B<sub>2</sub>BeCCa (Pnma, #62) by HSE06 => calculated smallest direct band-gap energy E<sub>g</sub>,dir 1.02 eV
elpasolite Cs<sub>2</sub>F<sub>6</sub>NaY by PBE0 => calculated smallest direct band-gap energy E<sub>g</sub>,dir 9.89 eV, crystallographic density D<sub>x</sub> 4.32 g/cm³, formation energy ΔE<sub>cp</sub> relative to the most competing phases -18 meV atom⁻¹
ClLaN<sub>2</sub>Zr (P3m1, #156) by r2SCANh => calculated smallest direct band-gap energy E<sub>g</sub>,dir 2.90 eV, crystallographic density D<sub>x</sub> 5.20 g/cm³, formation energy ΔE<sub>cp</sub> relative to the most competing phases 130 meV atom⁻¹
F<sub>6</sub>Rb<sub>2</sub>Rh (P-3m1, #164) by r2SCAN => calculated smallest direct band-gap energy E<sub>g</sub>,dir 0.55 eV
CaO (Pm-3m) by HSE06 => calculated smallest direct band-gap energy E<sub>g</sub>,dir 4.82 eV [measured: CaO (NaCl type, Fm-3m): smallest direct gap = 6.88 eV (single crystal, 2 K, direct gap at X point)]
MoO<sub>6</sub>Rh<sub>2</sub> (P-31m, #162) by HSE06 => calculated smallest direct band-gap energy E<sub>g</sub>,dir 0.89 eV
delafossite CuScO2 (R-3m) by r2SCAN => calculated smallest direct band-gap energy E<sub>g</sub>,dir 2.47 eV [measured: optical gap = 3.88 eV (3-layer polytype, powder, UV-vis absorption spectra)]
KCu3O2 (P-3m1) by HSE06 => calculated smallest direct band-gap energy E<sub>g</sub>,dir 2.80 eV
InNbO<sub>6</sub>Pb<sub>2</sub> (P2<sub>1</sub>/c, #14) by r2SCAN => calculated smallest direct band-gap energy E<sub>g</sub>,dir 3.16 eV
ordered Ba<sub>0.25</sub>Sr<sub>0.75</sub>O<sub>2</sub> (Cmmm, #65) by HSE06 => calculated smallest direct band-gap energy E<sub>g</sub>,dir 4.38 eV
HLuMoO<sub>5</sub> (P2<sub>1</sub>2<sub>1</sub>2<sub>1</sub>, #19) by r2SCAN => calculated smallest direct band-gap energy E<sub>g</sub>,dir 3.99 eV
cubic perovskite Cl<sub>3</sub>MnTl (Pm-3m, #221) by HSE06+D3 => calculated smallest direct band-gap energy E<sub>g</sub>,dir 5.20 eV, crystallographic density D<sub>x</sub> 4.73 g/cm³ [measured: Cl3MnTl (phase not stated): density = 4.856 g/cm³ (298 K, from lattice constants)]
MnCl2 (I-42d) by r2SCAN+U+rVV10 => calculated smallest direct band-gap energy E<sub>g</sub>,dir 4.77 eV
MoO<sub>3</sub> (P2<sub>1</sub>/c, #14) by r2SCAN+rVV10 => calculated smallest direct band-gap energy E<sub>g</sub>,dir 2.26 eV [measured: MoO3 (orthorhombic alpha-MoO3, Pnma): smallest direct gap = 3.2 eV (nanostructure, diffuse reflectance spectroscopy)]
Pt<sub>2</sub>ScSn<sub>2</sub>Ta (I-42d, #122) by HSE06 => calculated smallest direct band-gap energy E<sub>g</sub>,dir 1.53 eV
BeO<sub>12</sub>P<sub>4</sub>Sr (C2, #5) by HSE06 => calculated smallest direct band-gap energy E<sub>g</sub>,dir 7.18 eV, crystallographic density D<sub>x</sub> 2.57 g/cm³, formation energy ΔE<sub>cp</sub> relative to the most competing phases 46 meV atom⁻¹
BO<sub>4</sub>V (I-4, #82) by HSE06 => calculated smallest direct band-gap energy E<sub>g</sub>,dir 4.55 eV
BeN<sub>2</sub>Si (Pm, #6) by r2SCANh => calculated smallest direct band-gap energy E<sub>g</sub>,dir 6.17 eV, crystallographic density D<sub>x</sub> 3.28 g/cm³, formation energy ΔE<sub>cp</sub> relative to the most competing phases 5 meV atom⁻¹ [measured: BeN2Si (wurtzite, P63mc): density = 3.12 g/cm³ (pycnometric)]
CaO<sub>3</sub>S (P2<sub>1</sub>/m, #11) by PBE => calculated smallest direct band-gap energy E<sub>g</sub>,dir 4.25 eV
Cs2Co2O5 (Cccm) by r2SCAN => calculated smallest direct band-gap energy E<sub>g</sub>,dir 1.29 eV
zircon GdO<sub>4</sub>V by r2SCAN => calculated smallest direct band-gap energy E<sub>g</sub>,dir 3.38 eV
CuSO4 (C2/c) by r2SCANh => calculated smallest direct band-gap energy E<sub>g</sub>,dir 3.42 eV, crystallographic density D<sub>x</sub> 3.47 g/cm³ [measured: CuSO4 (chalcocyanite, Pnma): density = 3.902 g/cm³ (synthetic, from X-ray cell)]
AlCaLuO<sub>4</sub> (I4mm, #107) by HSE06 => calculated smallest direct band-gap energy E<sub>g</sub>,dir 6.15 eV
KTiF4 (Cmcm) by r2SCAN+U => calculated smallest direct band-gap energy E<sub>g</sub>,dir 2.18 eV